CaOsS3 in Pm-3m by BLYP => calculated band-gap energy 0.00 eV
Al3O6V in R3, -1% (0001) biaxial strain by DFT (PBE) (remark: doubtful: the gap is so narrow that the bands may be crossed or inverted) => calculated band-gap energy 0.05 eV
C5Si4Ta in Cm by DFT (PBE) => calculated band-gap energy 0.00 eV
Rb4Se4Zr in P-43m, +1% (110) biaxial strain by DFT (PBEsol) => calculated band-gap energy 2.59 eV
C8Hf5Nb3 in P4/mmm by DFT-LDA => calculated band-gap energy 0.00 eV
Mg2O3Zn in P-3m1, +1% (11-20) biaxial strain by GW (G₀W₀@PBE) => calculated band-gap energy 4.87 eV
Cd2SSe in Cm, Cm-type order, 56% pairs of dissimilar atoms by HSE06@PBE => calculated band-gap energy 1.55 eV
MoS2Se2W in Pm, +1% (001) biaxial strain by GFN1-xTB (tight binding) (remark: doubtful: it relaxed to a cell whose proportions differ from the given one's by over 8%) => calculated band-gap energy 1.03 eV [experimental value: MoS2Se2W (alloy, P63/mmc): optical gap = 1.74 eV (nanostructure, UV-Vis absorbance)]
4H-CSi, -1.6% (11-20) biaxial strain by DFT (PBEsol) => calculated band-gap energy 1.92 eV [experimental value: unstrained CSi (4H, P63mc): band gap = 3.26 eV (below 5 K)]
HfSSe in P3m1, uniaxial [1-100] strain of -0.75% by GLLB-SC => calculated band-gap energy 1.18 eV
CoFeNiPt in Pmmm, at p = 6 GPa by DFT (PBE) => calculated band-gap energy 0.00 eV
CuSe in P42/mmc by DFT-LDA => calculated band-gap energy 0.00 eV
B3 AlP, uniaxial [110] strain of +0.8% by DFT (PBE) => calculated band-gap energy 1.54 eV [experimental value: unstrained AlP (zincblende, F-43m): band gap = 2.42 eV (300 K, indirect)]
CaP2Zn2 in P-3m1, +0.75% (11-20) biaxial strain by HSE06@PBE => calculated band-gap energy 1.53 eV
BrRe3Se2Te2, nanosheet, in-plane ε_xx = ε_yy = +0.5% by HSE06@PBE => calculated band-gap energy 1.56 eV
YScO3 in R-3c by PBE0 => calculated band-gap energy 6.15 eV [experimental value: YScO3 (phase not stated): band gap = 5.8 eV (film, co-sputtered on Ge)]
L12 PtFe3 in Pm-3m by SCAN => calculated band-gap energy 0.00 eV
FeMnO5Ti in Cm by DFT (PBEsol) (remark: doubtful: the gap is so narrow that the bands may be crossed or inverted) => calculated band-gap energy 0.02 eV
MgO2Sn in Imma by rev-vdW-DF2 => calculated band-gap energy 1.80 eV
N11Si6Y3 in P4bm by HSE06@PBE => calculated band-gap energy 4.46 eV
Ge2Si6VW3 in Cm, -1% (100) biaxial strain by DFT (PBE) => calculated band-gap energy 0.00 eV
Mo2SeTe3 in P3m1 by HSE06@PBE => calculated band-gap energy 1.03 eV
BrLiNiO6 in P312 by HSEsol => calculated band-gap energy 2.71 eV
CuLi3 in Pm-3m by WC => calculated band-gap energy 0.00 eV
Br3Cl3Cs2Ge2 in P-4m2 by DFT (PBEsol) => calculated band-gap energy 0.80 eV
C3N5Nb6Zr2 in P3m1, +1.5% (0001) biaxial strain by DFT (PBE) => calculated band-gap energy 0.00 eV
AlB5N6 in Amm2 by HSE06@PBE => calculated band-gap energy 4.24 eV
Ag4In7Sb in R3m by rSCAN => calculated band-gap energy 0.00 eV
Ga2N3Sc in P63mc by GW (G₀W₀@PBE) => calculated band-gap energy 3.04 eV
O6PbSrZr2 in Amm2 by HSE06@PBE => calculated band-gap energy 4.95 eV
Ga5AlN6 in P3m1 by DFT (PBE) => calculated band-gap energy 1.80 eV
InGaS2, sheet by DFT-LDA => calculated band-gap energy 2.00 eV